First-principles data

Formula  Symmetry  System  Theory  Remark  Result  experimental value
In₃Al₂P₃As₂  Cm, #8  neutral aluminum-on-indium antisite defect (site 1 of 3), 30-atom supercell  PBEsol  -  mean outward displacement of first-shell atoms from the defect site -0.134 Å; maximum displacement of a host atom from its unrelaxed position 0.160 Å  -
fluorite-type SrCl₂  Fm-3m, #225  -  r2SCAN  -  lattice constant a 6.993 Å  a = 6.99 Å (CaF2 type)
CoRh(110)  P4/mmm, #123  slab thickness = 5.6 Å  LDA  -  D(E) averaged from about 0.2 eV below to about 0.2 eV above EF 1.848 states/eV per atom; spin polarization around the Fermi energy -22.04 %; largest local spin magnetic moment μ_spin 1.776 μ_B  -
Au  Fm-3m  neutral Au vacancy, 27-atom cell, from the pure elements  revPBE+D3(BJ)  doubtful: it includes the strain energy of another functional's geometry  E_form 0.9 eV  Au (fcc, Fm-3m): vacancy formation energy = 0.96 eV (single vacancy, reanalysis of the same data, X-ray and bulk expansion)
Al₂NP  R3m, #160  silicon incorporated on the phosphorus sublattice, site fraction 1/7  PBE+D3  doubtful: it includes the strain energy of another functional's geometry  energy of substitution 2.2 eV  -
SiC  P6₃/mmc, #194  neutral silicon-on-carbon antisite defect, 36-atom supercell  PBEsol  -  D(E) averaged from about 0.4 eV below to about 0.4 eV above EF 0.119 states/eV per atom  -
3R-MoTe₂  -  two-dimensional structure, 3 monolayers  HSE06@PBE  doubtful  EA 3.5 eV  MoTe2 (P63/mmc): electron affinity = 4.14 eV (film, 5.6 nm, UPS valence edge combined with the Tauc gap)
B2 TiRu  Pm-3m, #221  neutral titanium-on-ruthenium antisite defect, 32-atom supercell, Ru-rich conditions  PET-MAD-S 1.6 (machine-learned potential)  -  E_form 3.6 eV  -
rock-salt ScN(110)  -  slab thickness = 4.7 Å  PBEsol  -  average nearest-neighbor distance ⟨dNN⟩ 2.178 Å; film thickness (nucleus to nucleus) 3.030 Å; shortest interatomic contact 2.168 Å  -
cubic BaF₂(111)  -  slab thickness = 7.2 Å  PBE  -  EA 1.2 eV  -
tetragonal LaC2  I4/mmm  (001) surface, 13.1 Å film  r2SCAN  -  electron work function 3.9 eV  -
RuNiGeSi  P2₁, #4  -  r2SCAN  -  heat of formation -0.4 eV/atom  -
Zr₂Rh₂BiSb(11-20)  R3m, #160  slab thickness = 9.0 Å  revPBE  doubtful: it includes the strain energy of another functional's geometry  E_surf 1.3 J/m2  -
orthorhombic PbF₂(001)  -  slab thickness = 11.7 Å  HSE06@PBE  -  ionisation energy 7.6 eV  -
CdZnSe2  R3m  (11-20) surface, 4.1 Å film  r2SCAN  -  ionisation energy 6.1 eV  -
ordered Sn₀.₃₇₅Si₀.₆₂₅  Amm2, #38  -  r2SCAN  -  theoretical gap between the highest occupied and lowest unoccupied levels 0.000 eV  -
Zr2HfSnTe8  P2/m  -  PBE+D3(BJ)  -  theoretical band gap Eg 0.0 eV  -
GaB2As3  P3m1  Si substituting for B (site 1 of 2), 1 in 8  MACE-MPA-0 (machine-learned potential)  -  energy of substitution -0.2 eV  -
TiAg  P4/nmm  (100) surface, 4.3 Å film  optB86b-vdW  -  electron work function 4.1 eV  -
ZnHg₈S₃Te₆  P31m, #157  -  r2SCAN  -  cell volume per atom 32 A^3/atom  -
LuLaTe6  Amm2  -  PBE+D3(BJ)  -  cell volume per atom 30 A^3/atom  -
rutile VO₂  P4₂/mnm, #136  -  PET-OMat-S (machine-learned potential)  doubtful: it relaxed to a cell whose proportions differ from the given one's by over 8%  cell volume per atom 10 A^3/atom  volume = 9.77 Å³/atom (diffraction)
1T-HfSe2  P-3m1  sheet, 2 layers  r2SCAN+rVV10  -  EA 5.0 eV  -
KCNS  Pbcm, #57  calcium incorporated on the potassium sublattice, 12.5% Ca doping  r2SCAN  -  lattice constant a 6.617 Å; cell parameter along the b axis 6.554 Å; c 7.436 Å; average bond length at the dopant site (4 nearest neighbors) 2.514 Å; volume change per atom -3.496 %  -
ordered Ta₀.₅Nb₀.₅W  P2/m, #10  neutral vacant niobium site, 32-atom supercell  PBEsol  -  mean outward displacement of first-shell atoms from the defect site -0.076 Å; maximum displacement of a host atom from its unrelaxed position 0.112 Å  -
hexagonal diamond Si(10-10)  -  10.0-Å-thick slab passivated with hydrogen  PBEsol  -  ionisation energy 4.5 eV  -
ordered Al₀.₇₅In₀.₂₅P  P-43m, #215  -  PBEsol  -  heat of formation -0.5 eV/atom  -
CoNiSi2  Pmc21  (010) surface, 11.5 Å film  PBE  -  D(E) averaged from about 0.2 eV below to about 0.2 eV above EF 0.491 states/eV per atom  -
HfSnO₄(010)  Cmmm, #65  slab thickness = 10.4 Å  PBE  -  E_surf 1.2 J/m2  -
CoAg  R-3m, #166  -  EAM (force field)  -  cell volume per atom 14 A^3/atom  -
Ga₂Ta₃  P4/mbm, #127  -  PBEsol  -  lattice constant a 6.829 Å; c 3.474 Å; D_calc 13.98 g/cm^3; average nearest-neighbor distance ⟨dNN⟩ 2.547 Å; shortest interatomic contact 2.432 Å  -
BiGaO3  R3c  -  PBEsol  -  heat of formation -1.6 eV/atom  -